Simulation summary

| Crystal | Symmetry | Method | Result | measured |
|---|---|---|---|---|
| PbBi2S4 | Pnma | DFT (LDA) | lattice constant a 11.522 Å; lattice constant b 4.019 Å; lattice constant c 14.330 Å | a = 11.79, b = 4.1, c = 14.59 Å (diffraction, on the paper's own axes) |
| C15 V$_2$Zr | - | optB86b-vdW | formation energy 0.04 eV/atom | - |